First-principles data

Within r²SCAN, Fe5Co4Ge (C2/m) is found to have a bulk modulus K of 185 GPa.

Within r²SCAN, CrRh2Se4 (C2/m) is found to have a bulk modulus K of 77 GPa.

Nb3TeI7 (P6_3mc) was studied in r2SCAN+rVV10, where its bulk modulus K equals 28 GPa.

CsMo3Te3 (P6_3/m) was studied in r2SCAN+rVV10, where its bulk modulus K equals 32 GPa.

Within r²SCAN, SrCa2MgNi (P4/mmm) is found to have a bulk modulus K of 28 GPa.

Within r²SCAN, CaRh6SiSb3 (P-6m2) is found to have a bulk modulus K of 170 GPa.

BTON (P4/mmm) was studied in r²SCAN, where its bulk modulus K equals 204 GPa.

Within r2SCAN+rVV10, tin(II) oxide (Pca2_1) is found to have a bulk modulus K of 20 GPa. As measured, SnO (P4/nmm) has a bulk modulus of 35 GPa (powder, energy-dispersive X-ray diffraction under pressure).

MnNb2S6 (C2/m) was studied in r2SCAN+rVV10, where its bulk modulus K equals 45 GPa.

Within r²SCAN, ordered Ag2Se0.5S0.5 (P4mm) is found to have a bulk modulus K of 25 GPa.

Within r²SCAN, Sc5ZnGa4 (P4/mmm) is found to have a bulk modulus K of 84 GPa.

CsSmS2 (R-3m) was studied in r2SCAN+rVV10, where its bulk modulus K equals 46 GPa.

Within r²SCAN, calcium yttrium oxoborate (Cm) is found to have a bulk modulus K of 109 GPa.

Within r²SCAN, Y3Ag3SnS8 (R-3m) is found to have a bulk modulus K of 61 GPa.

Within r2SCAN+rVV10, FeC6H2O4N2·2H2O (P-1) is found to have a bulk modulus K of 34 GPa.

ScGa2Ge (P4/mmm) was studied in r²SCAN, where its bulk modulus K equals 84 GPa.

Within r²SCAN, BaNi3Au2 (P6/mmm) is found to have a bulk modulus K of 101 GPa.

Within r²SCAN, YMgRh2 (P4/mmm) is found to have a bulk modulus K of 119 GPa.

Within r²SCAN, Ti2GeN (P6_3/mmc) is found to have a bulk modulus K of 180 GPa.

Zr2TaC3 (I4/mmm) was studied in r²SCAN, where its bulk modulus K equals 263 GPa.

Within r²SCAN, MnIr4Al3 (Pmmm) is found to have a bulk modulus K of 241 GPa.

La5Pd2Au5 (C2/m) was studied in r²SCAN, where its bulk modulus K equals 77 GPa.

Within r²SCAN, CaAuZn2 (Cmcm) is found to have a bulk modulus K of 70 GPa.

CaNiF4 (C2/c) was studied in r2SCAN+U, where its bulk modulus K equals 94 GPa.